Simulation summary

crystal  space group  system  theory  remark  result  experiment
hexagonal TiMoS$_4$  P$\bar{6}$m2  -  GFN1-xTB (tight binding)  doubtful: it relaxed to a cell whose proportions differ from the given one's by over 8%  lowest optical phonon frequency at Γ (imaginary shown as negative) 18.33 1/cm  -
monoclinic SiO$_2$  Cc  uniaxial strain ∥ [010]: +1%  DFT-PBE  -  lattice parameter a 5.106 angstrom; lattice constant b 8.887 angstrom; c 8.446 angstrom; volumetric mass density 2.083 g/cm^3; mean nearest-neighbor separation 1.622 angstrom; minimum first-shell distance around O 1.618 angstrom  SiO2 (Cc): a = 18.54, b = 4.99, c = 23.83 Å (X-ray diffraction, on the paper's own axes); unstrained SiO2 (tridymite (monoclinic), Cc): density = 2.27 g/cm³
Ge2SeTe  P4/mmm  at 1.5 GPa  DFT (LDA)  -  lowest optical phonon frequency at Γ (imaginary shown as negative) -104.4 1/cm  -
NbWMo2S8  Imm2  +1.5% biaxial strain in the (010) plane  PBE+D3(BJ)  -  average volume per atom 18 Å³/atom  -
Cu2O  Pn-3m  +4.5% biaxial strain in the (001) plane, other dimensions held  DFT-PBE  doubtful  total energy per atom referenced to zero strain 33.74 meV atom⁻¹  -
1T-PtSe2  P-3m1  +1.6% biaxial strain in the (0001) plane  PBE+D3(BJ)  without LO-TO splitting  highest optical phonon frequency at Γ 212 1/cm  -
NiClI  -  nanosheet  LAK  -  largest atomic spin magnetic moment 1.479 μ_B  -
monoclinic TaNb$_2$P$_3$  C2/m  -  WC  -  DOS within ~0.4 eV of E$_F$ 0.600 states/eV per atom  -
trigonal Cd$_3$Zn$_3$S$_4$Se$_2$  P3m1  -3% (0001) biaxial strain  DFT-PBE  -  harmonic mean of the directional hole effective masses 0.380 m_e; total energy per atom referenced to zero strain 15.08 meV atom⁻¹; mean biaxial stress (tension positive) -3.249 GPa  -
ZnWO4  I41/a  -  HSE06@PBE  -  theoretical minimum direct band gap 3.948 eV  -
monoclinic ordered WS$_{1.5}$Se$_{0.5}$  Cm  -  PBE+D3(BJ)  -  average volume per atom 18 Å³/atom  -
monoclinic Si$_7$Ge$_4$Sn$_3$  Cm  -  optB88-vdW  -  lowest optical phonon frequency at Γ (imaginary shown as negative) 51.37 1/cm  -
HfZr2S6  P-3m1  -4.5% biaxial strain in the (0001) plane, other dimensions held  HSEsol  -  theoretical bandgap 0.0 eV  -
tetragonal MgVPCl  P4/mmm  -2.25% (001) biaxial strain  DFT-PBE  -  out-of-plane strain normal to (001) 0.565 %  -
trigonal Cd$_2$SnSe$_3$  P$\bar{3}$m1  keeping the Pb$_2$SnSe$_3$ lattice  DFT-PBE  -  shear modulus (VRH average) 6.67 GPa; VRH Young's modulus 18.30 GPa; elastic constant C$_{11}$ 44.97 GPa; elastic constant C$_{12}$ 17.43 GPa; elastic constant C$_{13}$ 9.74 GPa; elastic constant C$_{33}$ 51.43 GPa  -
cubic Li$_2$TaNbO$_6$  Fm$\bar{3}$m  -  revTPSS  -  theoretical bandgap 2.0 eV  -
monoclinic NbO$_2$  C2/m  under biaxial strain of +2.4% in the (100) plane, other dimensions fixed  DFT-r2SCAN  -  mean nearest-neighbor separation 1.953 angstrom; minimum first-shell distance around Nb 1.780 angstrom; distance from niobium to the furthest atom in its first coordination sphere 2.542 angstrom  -
monoclinic ordered Al$_{0.25}$In$_{0.75}$N  Cm  under biaxial strain of -2.25% in the (010) plane, other dimensions fixed  DFT (LDA)  -  harmonic mean of the directional hole effective masses 0.338 m_e; total energy per atom referenced to zero strain 17.41 meV atom⁻¹; mean biaxial stress (tension positive) -9.087 GPa  -
cubic NaTaO3  Pm-3m  at 16 GPa  DFT (LDA)  -  lattice parameter a 3.843 angstrom; volumetric mass density 7.373 g/cm^3; mean nearest-neighbor separation 2.080 angstrom; minimum first-shell distance around Ta 1.921 angstrom; distance from tantalum to the furthest atom in its first coordination sphere 1.921 angstrom; relative volume variation -6.152 %  NaTaO3 (Pnma) at ambient pressure: density = 7.127 g/cm³ (single crystal); NaTaO3 (perovskite, Pm-3m) at ambient pressure: a = 3.89 Å (cubic perovskite cell)
baddeleyite TiO$_2$  -  -0.5% (010) biaxial strain  revPBE  -  average volume per atom 10 Å³/atom  unstrained TiO2 (P21/c): volume = 8.68 Å³/atom (diffraction)
L12 PtNi3  Pm-3m  -  DFT-PBE  -  DOS within ~0.2 eV of E$_F$ 1.575 states/eV per atom; ⟨v$_F$⟩ 2.607 10⁵ m/s; spin polarization around the Fermi energy -62.73 %; largest atomic spin magnetic moment 0.717 μ_B  -
Cs2Tl2BrCl5  I4mm  -2.4% uniaxial strain along [100]  DFT-PBEsol  -  average volume per atom 34 Å³/atom  -
ScGaN2  R-3m  -  DFT-PBE  -  E$_f$ -0.9 eV per atom  -
rhombohedral Hf$_2$Zr$_2$C$_3$N  R$\bar{3}$m  under biaxial strain of +1.6% in the (10$\bar{1}$0) plane, other dimensions fixed  WC  -  DOS within ~0.2 eV of E$_F$ 0.175 states/eV per atom  -
trigonal Sc$_2$GaN$_3$  P$\bar{3}$m1  -  DFT-PBE  -  theoretical minimum direct band gap 2.021 eV  -
PbSb$_2$Te$_4$  -  nanosheet  DFT-PBEsol  -  lattice parameter a 4.318 angstrom; mean nearest-neighbor separation 3.063 angstrom; distance between the outermost atomic planes 11.13 angstrom  -
trigonal Fe$_3$CoMn$_2$  P3m1  -  PET-OMat-S (machine-learned potential)  without LO-TO splitting  highest optical phonon frequency at Γ 281 1/cm  -
trigonal CdMnSe$_2$  P$\bar{3}$m1  -  SevenNet-l3i5 (machine-learned potential)  not the ground state  average volume per atom 22 Å³/atom  -
cubic Ag$_2$CoPb  Fm$\bar{3}$m  -  EAM (force field)  not the ground state  lowest optical phonon frequency at Γ (imaginary shown as negative) 105.5 1/cm  -
ZnCd2Hg3S3Te3  Cm  -  DFT-r2SCAN  -  lattice parameter a 7.569 angstrom; lattice constant b 13.13 angstrom; c 7.511 angstrom; volumetric mass density 6.474 g/cm^3; mean nearest-neighbor separation 2.541 angstrom; ∠(a, c) of the conventional cell 109.6 °  -
rhombohedral PbSnBi$_2$  R3m  -  PBE+D3(BJ)  -  average volume per atom 43 Å³/atom  -
InAlO3  R32  R32 order with 12% unlike pairs  DFT-PBE  -  E$_f$ -2.2 eV per atom  -